First-principles data

OFR2 predicts that a neutral Cu monovacancy (site 4 of 5) in Cu10MgSr (Pmmm, #47) (24-atom cell, from the pure elements) (remark: doubtful: it includes the strain energy of another functional's geometry) has a defect formation energy of 0.7 eV.
TM gives Y replacing Pd in B2 InPd (1 in 16) (remark: doubtful: it includes the strain energy of another functional's geometry) a substitution energy of 1.3 eV.
r2SCAN predicts that GaCuV2 (001) (P21/m, #11) (8.3 Å film) has a work function of 5.1 eV.
PBEsol predicts that Sr3SiS (Imma) has an energy of formation of -1.0 eV per atom.
PBEsol gives Al5Ga4Zn (110) (P2/m, #10) (6.1 Å film) a work function of 4.4 eV.
HSEsol predicts that AuCsH3 (100) (I4/mmm, #139) (9.3 Å film) has a computed smallest direct gap of 4.023 eV.
HISS predicts that Pd6Pt2Mn (C2/m, #12) (remark: not the ground state) has a net moment of 0.8 μB per atom.
r2SCAN gives Ir replacing Ru in TlRuF6 (R-3, #148) (1 in 4) a net spin moment of the cell of 11 μB and a largest spin moment on one atom of 1.824 μB.
r2SCAN predicts that Al2Sc2La (100) (P4/mbm, #127) (17.0 Å film) has a mean distance to the nearest neighbour of 2.968 Å, a distance between the film's outermost nuclei of 15.62 Å and a shortest distance between two atoms of 2.900 Å.
Experiment gives BeO (P63mc) a band gap of 10.6 eV. DD-RSH-CAM gives wurtzite BeO (P63mc) a computed band gap of 11.7 eV.
PET-MAD-S 1.6 (machine-learned potential) gives Cd replacing Pt in Pt2Si3 (P63/mmc, #194) (1 in 12) a substitution energy of 3.3 eV.
PET-MAD-S 1.6+D3(BJ) (machine-learned potential) gives Ga2La2Te2SeS (Pm, #6) a transverse speed of sound in a polycrystal of 2.077 km/s and an elastic Debye temperature of 230.0 K.
PBEsol+DMFT gives a slab cut parallel to the (100) plane of NiFeCaAs2 (about 8 Å thick, with Sb for the outermost As) a largest lasting moment of a d shell in the paramagnet of 2.077 μB and a largest instantaneous moment of a d shell of 2.395 μB.
N12 gives Co substituting for Pd (site 1 of 5) in MgHf3Pd12 (P4/mmm) (1 in 24) (remark: doubtful) a density of states within about 0.4 eV of the Fermi level of 0.376 states/eV per atom.
LDA gives Y2CS (11-20) (P63/mmc, #194) (9.2 Å film) (remark: doubtful: the gap is so narrow that the bands may be crossed or inverted) a computed smallest direct gap of 0.166 eV.
r2SCAN gives Sb substituting for P in Ba4P2S (I41/amd) (1 in 8) a computed widest gap near the Fermi level of 1.194 eV and a computed gap between filled and empty levels of 1.194 eV.
Measurements on TlKCl4 (I41/a) find a = 6.892, c = 15.327 Å (diffraction). HSE06 gives TlKCl4 (I41/a, #88) a lattice constant a of 7.019 Å, a lattice constant c of 15.70 Å, a density of 3.309 g/cm³, a mean distance to the nearest neighbour of 2.580 Å and a shortest distance between two atoms of 2.446 Å.
BEEF-vdW predicts that NbScGe (I4/mmm, #139) has a density of states within about 0.4 eV of the Fermi level of 0.874 states/eV per atom.
PBEsol+DMFT gives a 2D form of V2PdTe6 (C2/m, #12) (1 layer) a largest lasting moment of a d shell in the paramagnet of 1.259 μB, a largest instantaneous moment of a d shell of 2.208 μB and a mass enhancement of the quasiparticles of 2.466.
HSEsol gives Zn replacing Tl (9-fold site) in Tl9GdTe6 (I4/m, #87) (1 in 18) a computed widest gap near the Fermi level of 0.353 eV, a net spin moment of the cell of 13 μB and a largest spin moment on one atom of 7.081 μB.
PET-MAD-S 1.6+D3(BJ) (machine-learned potential) predicts that a 2D form of ZrSeHI (R3m, #160) (2 layers) has a cleavage energy of 0.4 J/m².
optB88-vdW predicts that NbLi3O4 (100) (I4/mmm, #139) (4.1 Å film) has an electron affinity of 2.7 eV.
PBEsol gives the (110) surface of CuAu5Sn4 (I4) (5.9 Å film) a surface energy of 0.6 J/m².
LDA predicts that Ga replacing Al in Al2Ti8C3N3 (P-3m1, #164) (25% Ga) has a density of states within about 0.4 eV of the Fermi level of 0.332 states/eV per atom.